Computed values

According to DFT (PBEsol), TaNbWRu9 [P3m1] has a formation energy per atom of -0.11 eV per atom.
At the PBE+rVV10L level, a sheet of AlGa2In3Se6 (remark: doubtful: it includes the strain energy of another functional's geometry) shows a formation energy per atom of -0.49 eV per atom.
According to SevenNet-0 (machine-learned potential), CaCd2Mg2O6Zn [Cm, no. 8] has a formation energy per atom of -1.92 eV per atom.
In experiments on PbSe (Fm-3m), the formation enthalpy is -100 kJ/mol (cubic, 298 K). At the DFT-LDA level, rock-salt lead selenide shows a formation energy per atom of -0.53 eV per atom.
According to r2SCAN meta-GGA, Mg5Zn3 [Amm2, no. 38] has a formation energy per atom of -0.03 eV per atom.
According to r2SCAN meta-GGA, BaCCd2Te [P3m1, no. 156] (remark: doubtful: it includes the strain energy of another functional's geometry) has a formation energy per atom of -0.07 eV per atom.
According to DFT (PBE), InN4ScY2 [I4/mmm, no. 139] has a formation energy per atom of -1.18 eV per atom.
According to DFT (PBEsol), Ba2CaB2O6 [C2/m] has a formation energy per atom of -2.93 eV per atom.
At the DFT (PBEsol) level, AlAs2In4P3 [Cm, no. 8] shows a formation energy per atom of -0.27 eV per atom.
According to rev-vdW-DF2, S2Sb2SnTe2 [R3m, no. 160] has a formation energy per atom of -0.28 eV per atom.
At the SevenNet-0 (machine-learned potential) level, CdO12Se4Zn3 [P-1, no. 2] shows a formation energy per atom of -1.05 eV per atom.
Measurements on ZrC (Fm-3m) find a formation enthalpy of -197 kJ/mol (cubic). According to DFT (PBE), rock-salt zirconium carbide (remark: doubtful: it includes the strain energy of another functional's geometry) has a formation energy per atom of -0.92 eV per atom.
Experiment gives ZrS2 (P-3m1) a formation enthalpy of -135.3 kcal/mol (298 K). At the PET-MAD-S 1.6+D3(BJ) (machine-learned potential) level, ZrS2 [P21/c] shows a formation energy per atom of -1.85 eV per atom.
According to DFT-LDA, GaInSeTe [P3m1, no. 156] has a formation energy per atom of -0.37 eV per atom.
According to DFT (PBEsol), BaGeMg [P4/nmm, no. 129] has a formation energy per atom of -0.56 eV per atom.
Measurements on AlHO2 (Cmc21) find a formation enthalpy of -996.1 kJ/mol, or -2.581 eV/atom (calorimetry). According to MACE-MPA-0+D3(BJ) (machine-learned potential), boehmite (AlHO2) [Cmc21, no. 36] has a formation energy per atom of -2.53 eV per atom.
At the MACE-MPA-0 (machine-learned potential) level, langasite-type Ba3O14P2TeZn3 shows a formation energy per atom of -2.37 eV per atom.
According to rSCAN, Ga2SSe [Pmn21, no. 31] has a formation energy per atom of -0.67 eV per atom.
Experiment gives Si2N2O (Cmc21) a formation enthalpy of -887.5 kJ/mol (sinoite, 298.15 K). At the WC level, disilicon dinitride oxide (Si2N2O) [Cmc21, no. 36] (remark: doubtful: it includes the strain energy of another functional's geometry) shows a formation energy per atom of -1.66 eV per atom.
According to PET-OMAD-S (machine-learned potential), GeN4Si2 [P21/m, no. 11] has a formation energy per atom of -0.90 eV per atom.
At the DFT (PBE) level, NbTaW12 [Cmmm, no. 65] shows a formation energy per atom of -0.03 eV per atom.
According to DFT (PBEsol), Pd5Au3 [I4/mmm] has a formation energy per atom of -0.07 eV per atom.
According to r2SCAN+D3(BJ)-ATM, MoNbTe8W2 [Pm, no. 6] (remark: doubtful: it includes the strain energy of another functional's geometry) has a formation energy per atom of -0.24 eV per atom.
At the DFT (PBE) level, Pt2GeSi [Pmn21] (remark: doubtful: it includes the strain energy of another functional's geometry) shows a formation energy per atom of -0.52 eV per atom.
According to WC, MgScSi8Zr6 [C2, no. 5] has a formation energy per atom of -0.85 eV per atom.
According to DFT-LDA, Mo4S7Se [Cm, no. 8] (remark: doubtful: it includes the strain energy of another functional's geometry) has a formation energy per atom of -1.04 eV per atom.
At the vdW-DF-cx level, GeS2Sb2Te2 [R3m, no. 160] (remark: doubtful: it includes the strain energy of another functional's geometry) shows a formation energy per atom of -0.28 eV per atom.
At the DFT-LDA level, AgBiTeCl2 [Cmcm] (remark: doubtful: it includes the strain energy of another functional's geometry) shows a formation energy per atom of -0.58 eV per atom.
According to SevenNet-l3i5 (machine-learned potential), AlGaLi2O4 [Pc, no. 7] has a formation energy per atom of -2.39 eV per atom.
At the DFT (PBEsol) level, rhombohedral K2O3Sn2 shows a formation energy per atom of -1.50 eV per atom.
At the PET-OMAD-S (machine-learned potential) level, Ge2MoSi4W2 [Fmm2, no. 42] shows a formation energy per atom of -0.34 eV per atom.
At the DFT (PBEsol) level, Sn2SiGeO8 [P1] shows a formation energy per atom of -1.85 eV per atom.